Calculated properties

With r2SCAN+SOC, we obtain for Fe1 Ru3 (Pmmn) an anisotropy constant K of 0.18 MJ/m³. Calculations on In2 Ir1 Mg4 Ni1 (P-6m2) with r2SCAN meta-GGA yield a Vzz at the Ir nucleus of -1.41 ×10²¹ V/m² and a ηQ(Ir) of 0.00. With r2SCAN+SOC, we obtain for Fe1 Mn2 Si1 (Pmmm) a m_orb(Fe) for M ∥ a of 0.043 Bohr magnetons and a mL(Fe) with spins along the c direction of 0.041 Bohr magnetons. With r2SCAN+SOC, we obtain for electrons as charge carriers in Pt1 Se7 Ta2 (C2/m) (remark: The undoped crystal's own electrons and holes change the coefficient by 10 μV/K or more up to 10²⁰ per cm³ at 300 K, up to 10²¹ at 600 K and up to 10²¹ at 900 K, and the second set's often at heavier doping and lower temperature too. Those values hang on the overlap, and on giving electrons and holes the same relaxation time. r2SCAN can close a real gap) a thermoelectric power at 300 K and a carrier density of 1e+18 cm⁻³ of -7 μV/K, a thermoelectric power at 300 K and a carrier density of 1e+19 cm⁻³ of -7 μV/K and a thermoelectric power at 300 K and a carrier density of 1e+20 cm⁻³ of -4 μV/K. With r2SCAN meta-GGA, we obtain for Al2 Au1 Sc2 (P4/mbm) a magnitude of the Au quadrupole coupling constant of 93.8 MHz and a highest-frequency Au NQR line of 46.9 MHz. Calculations on In4 Pd1 Pt1 Y2 (Amm2) with r2SCAN meta-GGA yield a Vzz at the Pt nucleus of 11.3 ×10²¹ V/m² and a ηQ(Pt) of 0.15. Calculations on vacancy-ordered double perovskite Rb2PdBr6 (Fm-3m) with HSE06+SOC yield an undoped Seebeck coefficient at 600 K of -582 μV/K and an undoped Seebeck coefficient at 900 K of -412 μV/K. Calculations on Ba3 Ca1 Sr2 Te6 (C2/m) with r2SCAN+rVV10 and r2SCAN yield a polaron effective mass mp* (holes) of 0.76 m_0. Calculations on electrons as charge carriers in O4 Pb1 Ti1 (I41md) with HSE06+SOC yield a thermoelectric power at 300 K and a carrier density of 1e+18 cm⁻³ of -359 μV/K, a thermoelectric power at 300 K and a carrier density of 1e+19 cm⁻³ of -178 μV/K, a thermoelectric power at 300 K and a carrier density of 1e+20 cm⁻³ of -89 μV/K and a thermoelectric power at 300 K and a carrier density of 1e+21 cm⁻³ of -32 μV/K. Calculations on Ca1 Ir1 La3 (P21) with r2SCAN meta-GGA yield a ηQ(Ca) of 0.10, a Vzz at the Ir nucleus of 25.4 ×10²¹ V/m² and a ηQ(Ir) of 0.73. With r2SCAN shifted to the HSE06 gap, we obtain for Ag1 Au1 Br2 F3 (P-1) a direct optical absorption coefficient α at λ = 589 nm of 29 per μm. Calculations on Ga1 Ir1 Mn2 (P4/mmm) with r2SCAN meta-GGA yield a Vzz at the Ir nucleus of -24.1 ×10²¹ V/m² and a ηQ(Ir) of 0.00. Experiment gives NdVO4 (I41/amd) an optical gap of 3.72 eV (at room temperature, by reflectance and optical absorption, on a single crystal). With G₀W₀@PBE, we obtain for neodymium vanadate (I41/amd) (on the r2SCAN structure) (remark: 4f levels left out) a computed E_gap of 4.9 eV. Calculations on Ir1 Pt8 (I4/mmm) with r2SCAN meta-GGA yield a universal elastic anisotropy (AU) of 0.21. Calculations on Ba3 Sc1 Te5 (P63/mcm) with HSE06+SOC yield an undoped Seebeck coefficient at 300 K of 1 μV/K. With r2SCAN+rVV10 with HSE06 band edges, we obtain for a CoSi2(111) contact to PbI2 monolayer (remark: this method failed a lab check: a barrier's change between two contacts, against spectra) a Schottky barrier height for electrons of 0.59 eV. Calculations on Ga3 In2 P3 S3 (Pmm2) with r2SCAN meta-GGA yield a √⟨u²⟩ per Cartesian component for In at 298 K of 0.107 Å, a √⟨u²⟩ per Cartesian component for Ga at 298 K of 0.093 Å, a √⟨u²⟩ per Cartesian component for P at 298 K of 0.089 Å and a √⟨u²⟩ per Cartesian component for S at 298 K of 0.126 Å. With r2SCAN meta-GGA, we obtain for Pt1 Ru1 Ta2 (C2/m) a ηQ(Ru) of 0.20. With r2SCAN meta-GGA, we obtain for the Mössbauer signal from 193Ir nuclei in Cu1 Ir1 Si2 Y1 (I-4m2) a quadrupole splitting ΔEQ of Ir of -2.21 mm/s, a Vzz at the Ir nucleus of -14.3 ×10²¹ V/m² and a ηQ(Ir) of 0.00. Calculations on Al1 Ga4 Ir1 Sc1 (P4/mmm) with r2SCAN meta-GGA yield a magnitude of the Ir quadrupole coupling constant of 108 MHz and a highest-frequency Ir NQR line of 54.0 MHz. With r2SCAN+U+rVV10, we obtain for bismuth manganese oxynitrate (P312) a √⟨u²⟩ per Cartesian component for Bi at 0 K of 0.031 Å, a √⟨u²⟩ per Cartesian component for Mn at 0 K of 0.035 Å, a √⟨u²⟩ per Cartesian component for N at 0 K of 0.059 Å and a √⟨u²⟩ per Cartesian component for O at 0 K of 0.062 Å. With r2SCAN with HSE06 band edges, we obtain for a Gd_Ga center in gallium vanadate (Cmcm) (in the growth that favours it most) a midgap formation energy of 1.66 eV. With HSE06+SOC, we obtain for low-temperature monoclinic BaBiO3 (P21/c) an intrinsic S at T = 300 K (DOS scattering model) of -949 μV/K. With r2SCAN+rVV10 shifted to the HSE06 gap, we obtain for Ag1 N1 Sr2 (R-3m) a direct optical absorption coefficient α at λ = 589 nm of 36 per μm. With HSE06 hybrid DFT, we obtain for Cu2NiBr8 (P-1) a max. abs. magnetic moment per Ni atom (within atomic spheres) of 1.63 Bohr magnetons, a max. abs. magnetic moment per Cu atom (within atomic spheres) of 0.54 Bohr magnetons and a max. abs. magnetic moment per Br atom (within atomic spheres) of 0.14 Bohr magnetons. With r2SCAN meta-GGA, we obtain for Hf1 Ir2 Si2 (I4/mmm) a Vzz at the Hf nucleus of -6.08 ×10²¹ V/m², a magnitude of the Hf quadrupole coupling constant of 495 MHz, a highest-frequency Hf NQR line of 106 MHz, a Vzz at the Ir nucleus of 5.03 ×10²¹ V/m² and a ηQ(Ir) of 0.00. With HSE06 hybrid DFT, we obtain for Cl8 Fe2 Na3 (C2/m) a computed E_gap of 0.5 eV. With r2SCAN+SOC, we obtain for electrons in Ba5In4Te4S7 (Imm2) a max. power factor/τ (T = 300 K) of 3.8 ×10¹⁰ W/(m K² s), a max. power factor/τ (T = 600 K) of 13 ×10¹⁰ W/(m K² s) and a max. power factor/τ (T = 900 K) of 23 ×10¹⁰ W/(m K² s). With r2SCAN+SOC, we obtain for Fe4 Ni1 Rh1 (C2/m) an orbital contribution to the Ni magnetic moment with spins oriented along [0.35 0 1] of 0.059 Bohr magnetons, an orbital contribution to the Rh magnetic moment with spins oriented along [0.35 0 1] of 0.058 Bohr magnetons, an orbital contribution to the Ni magnetic moment with spins oriented along [1 0 −0.57] of 0.060 Bohr magnetons and an orbital contribution to the Rh magnetic moment with spins oriented along [1 0 −0.57] of 0.055 Bohr magnetons. With HSE06 hybrid DFT, we obtain for an O_As center in CuAu-ordered Ga2SbAs (remark: further charges may be stable) a trap level Et − Ev (-/+) of 0.30 eV and a trap depth Ec − Et (-/+) of 0.36 eV. Calculations on a La_Ca center in calcium metavanadate (C2/m) (in the growth that favours it most) with r2SCAN with HSE06 band edges (remark: further charges may be stable) yield a formation energy (charge 0, Fermi level at VBM) of 1.18 eV. Calculations on Au1 Nb5 Rh4 (P4/mmm) with r2SCAN meta-GGA yield a Vzz at the Au nucleus of -20.1 ×10²¹ V/m², a ηQ(Au) of 0.00, a magnitude of the Au quadrupole coupling constant of 266 MHz and a highest-frequency Au NQR line of 133 MHz.